## hexagonal ordered CdSe0.5Te0.5 in P-6m2
WC results
cell volume per atom: 24.9 Å³ per atom

## tetragonal GeSi5 in I-4m2, at 4 GPa
PET-OMAD-S (machine-learned potential) results
cell volume per atom: 19.6 Å³ per atom

## K2PtCl6-type Rb2TiCl6
rSCAN results
cell volume per atom: 27.4 Å³ per atom
measured: volume = 27.13 Å³/atom (diffraction)

## CsCl-type LuAu
PET-MAD-S 1.6 (machine-learned potential) results
cell volume per atom: 21.3 Å³ per atom
measured: volume = 21.35 Å³/atom (diffraction)

## alpha-SnO in P4/nmm
LDA results
cell volume per atom: 16.9 Å³ per atom
measured: volume = 17.48 Å³/atom (diffraction)

## Ta2O5 in Pmmn, +2% biaxial strain in the (100) plane
PET-MAD-S 1.6 (machine-learned potential) results
cell volume per atom: 14.2 Å³ per atom
measured: unstrained Ta2O5 (Pmmm): volume = 12.73 Å³/atom (diffraction)

## rhombohedral Bi2Sb2Se3Te3 in R3m, ε_biax = -3% in the (0001) plane
PBE+D4 results
cell volume per atom: 29.3 Å³ per atom

## double perovskite Cs2AgInBr6 in Fm-3m
PET-OMat-S (machine-learned potential) results
cell volume per atom: 35.2 Å³ per atom

## body-centered cubic K
GGA-PBE results
remark: doubtful
cell volume per atom: 73.7 Å³ per atom
measured: volume = 72.23 Å³/atom (78 K, diffraction)

## monoclinic Hf2TiCrN4 in P2/m, ε_biax = +1.5% in the (100) plane
GGA-PBE results
cell volume per atom: 10.7 Å³ per atom

## orthorhombic Na2TiCr2O7 in Fmmm
PBE+U results
cell volume per atom: 11.4 Å³ per atom

## orthorhombic Rb2TiCl4Br2 in Imm2
GGA-PBEsol results
cell volume per atom: 28.6 Å³ per atom